Simulation summary

1. monoclinic In2Zr2Se3S3 [No. 6]: DFT-HSE06 volume 24.6 Å³/atom
2. rhombohedral RbLuO2 [No. 166]: SevenNet-l3i5+D3(BJ) (machine-learned potential) volume 16.1 Å³/atom; vs experiment: volume 15.98 Å³/atom (diffraction)
3. SiH3Br [Cmc21]: MACE-MPA-0+D3(BJ) (machine-learned potential) volume 17.1 Å³/atom
4. rhombohedral SnSe [No. 166]: rVV10 volume 30.0 Å³/atom; vs experiment: SnSe (Fm-3m): volume 27.27 Å³/atom (diffraction)
5. α-As2Te3 [C2/m], -1.6% biaxial strain in the (100) plane: rev-vdW-DF2 volume 28.2 Å³/atom; vs experiment: unstrained As2Te3 (C2/m): volume 28.35 Å³/atom (300 K, diffraction)
6. monoclinic TaNbC2 [No. 10], P4/mmm ordering: DFT-r2SCAN volume 11.2 Å³/atom
7. monoclinic SrW2S6 [No. 12]: r²SCAN-L volume 23.8 Å³/atom
8. monoclinic Cd4HgO5 [No. 12], (001) biaxial strain, ε = +1.2%: SevenNet-0 (machine-learned potential) volume 14.1 Å³/atom
9. triclinic Ti8FeCo3In4 [No. 1], under 4 GPa: DFT-HSE06 volume 16.1 Å³/atom
10. tetragonal Zr4Ni4LiAg [No. 127]: SOGGA volume 16.0 Å³/atom
11. rhombohedral IrCoNi2Si8 [No. 166], under 6 GPa: MACE-MPA-0 (machine-learned potential) volume 13.4 Å³/atom
12. SrNiPb2 [Cmcm]: DFT-r2SCAN volume 26.7 Å³/atom
13. tetragonal Hg2MgSTe2 [No. 119], (110) biaxial strain, ε = +1%: DFT-r2SCAN volume 31.8 Å³/atom
14. orthorhombic Ca3SiO [No. 62], under 1.5 GPa: SOGGA (remark: doubtful) volume 19.8 Å³/atom; vs experiment: Ca3SiO (Pnma) at ambient pressure: volume 20.98 Å³/atom (diffraction)
15. Cu2AlBSe4 [I-4]: r²SCAN0 volume 19.1 Å³/atom
16. rhombohedral Sc3Ag3VSe8 [No. 166]: DFT-PBEsol volume 21.7 Å³/atom